Calculated properties

| compound | space group | method | remark | top zone-centre optical mode [1/cm] | lab value |
|---|---|---|---|---|---|
| 1T-niobium diselenide | #164 | PBE+D3(BJ) | without LO-TO splitting | 310 | - |
| Ir₂Pd₂AlAs | #99 | PET-MAD-S 1.6 (machine-learned potential) | without LO-TO splitting | 425 | - |
| InAlPSb | Pmm2 | DFT-PBE | without LO-TO splitting | 350 | - |
| β-AgI | P63mc | DFT-PBEsol | without LO-TO splitting | 124 | AgI (P63mc): highest zone-centre phonon = 112 cm⁻¹ (nanostructure, Raman scattering) |